With r2SCAN, we obtain for B2 LuAu ((001) plane strained biaxially by +1.5%) an atomic volume of 21.8 Å³/atom. Experiment gives unstrained LuAu (Pm-3m) a volume of 21.35 Å³/atom (diffraction).
With PBEsol, we obtain for AlB2-type TiB2 (P6/mmm) (at 3 GPa) a ρ_ph(300 K) in the ab plane of 5.770 μΩ cm, a c-axis electron-phonon resistivity at 300 K of 7.240 μΩ cm, an electron-phonon interaction constant lambda of 0.113 and a conduction-electron mean free path at 300 K of 42.77 nm. Measurements on TiB2 (P6/mmm) at ambient pressure find a resistivity of 9 μΩ cm (298 K) and a resistivity of 6.5 μΩ cm (single crystal, along c, 293 K).
Calculations on InP ((001) plane strained biaxially by +0.75%) with HSE06@PBE yield a theoretical bandgap energy of 1.24 eV. Experiment gives unstrained InP (zincblende, F-43m) a band gap of 1.34 eV (300 K, direct).
With r2SCAN, we obtain for Na2Zn (I4/mcm) a density of states N(E) averaged over approximately E_F ± 0.2 eV of 0.348 states/eV per atom, an orientationally averaged unscreened plasma frequency of 5.017 eV, an in-plane Drude plasma frequency of 4.038 eV, a bare c-axis plasma frequency ω_p,c of 6.550 eV, a ⟨ρλ⟩ (orientational average) of 16.43 10⁻¹⁶ Ω m² and a product of resistivity and electron mean free path in the ab plane of 25.62 10⁻¹⁶ Ω m².